We ran PET-OMAD-S (machine-learned potential) on NaIrTe2 (P-3m1) and found that its mean atomic volume is 25 A^3/atom. When Co2VTaSb2 (P-4m2, No. 115) is calculated with TM, the electronic density of states near the Fermi level (within about 0.2 eV) is 0.691 states/eV per atom, the degree of spin polarisation around E_F is 89.26 % and the highest spin moment of any atom is 1.717 μB. We ran rVV10 on SnMoO2 (C2/m, No. 12) and found that its magnetization M is 0.0 μB per atom. We ran optPBE-vdW on Tl2SBr2Cl4 (I4/mmm, No. 139) and found that its formation energy is -0.7 eV/atom. We ran PBEsol on AgLi5Sb2O8 (P-4, No. 81) and found that its G_VRH is 15.23 GPa, its isotropic Young's modulus in the Voigt–Reuss–Hill (VRH) scheme is 42.15 GPa, its maximum zone-centre vibrational frequency of the computational cell is 701.4 1/cm, its Hill-averaged Poisson ratio is 0.384, its longitudinal wave speed c_L in a polycrystal is 4.218 km s⁻¹ and its transverse elastic wave velocity in the polycrystal is 1.832 km s⁻¹. Experiment gives Si0.5Ge0.5 (alloy, amorphous) an optical gap of 1.45 eV (film, hydrogenated a-Si,Ge:H, about 50 at.% Ge, glow discharge, Tauc plot). We ran HSE06 on SiGe (P-6m2, No. 187) (+0.5% biaxial strain parallel to (0001)) and found that its computed band gap is 1.0 eV. When ZnNb2C (P63/mmc, No. 194) is calculated with rVV10, the formation energy is -0.4 eV/atom. When Sn2GaCuO6 (R3, No. 146) is calculated with r2SCAN, the lattice parameter a is 5.311 angstrom, the unit-cell edge length c is 13.88 angstrom, the ρ_calc is 6.859 g/cm³ and the average nearest-neighbour interatomic distance is 2.007 angstrom. We ran HSEsol on AlCu4Ti (F-43m, No. 216) and found that its computed band gap is 0.0 eV. We ran PET-MAD-S 1.6 (machine-learned potential) on ZrHfCa2SbP3 (Pm, No. 6) and found that its lowest zone-center optical phonon frequency (negative if imaginary) is 69.27 1/cm. We ran RPA@r2SCAN on Sn2VTa (I4mm, No. 107) and found that its formation energy referenced to the I4/mmm phases of VSn and TaSn is 15.55 meV atom⁻¹. In the lab, unstrained MgTe (P63mc) shows a volume of 32.42 Å³/atom (diffraction). When wurtzite MgTe (P63mc) (+0.75% biaxial strain in the (0001) plane) is calculated with HSE12s, the mean atomic volume is 34 A^3/atom. We ran revTPSS on PtIr2Ti3 (P4/mmm, No. 123) and found that its computed band gap is 0.0 eV. We ran r2SCAN on Pb2Ni2BaO7 (I4/mmm, No. 139) (remark: not the ground state) and found that its mean atomic volume is 13 A^3/atom. When Li7TaO6 (R3) (+2.4% uniaxial strain along [0001], other dimensions held) is calculated with QSGW, the computed band gap is 8.2 eV. When MgCdSSe (R3m) is calculated with r2SCAN, the mean phonon thermal conductivity κ_ph at a temperature of 300 K is 9.771 W/mK, the phonon thermal conductivity perpendicular to the c-axis at 300 K is 10.87 W/mK, the phonon thermal conductivity along the c-axis at 300 K is 7.572 W/mK and the mean κ_lat of the monoisotopic crystal at T = 300 K is 10.12 W/mK.